CaB3O3(OH)5·H2O (P-1): calculated and measured properties

Density: lab: 2.125 g/cm³ (meyerhofferite, X-ray density from cell); 2.12 g/cm³ (meyerhofferite); 2.116 g/cm³ (meyerhofferite, calculated from X-ray cell) | calculated: r²SCAN+rVV10 2.22 g/cm³
Volume: lab: 8.74 Å³/atom (diffraction) | calculated: r²SCAN+rVV10 8.36 Å³/atom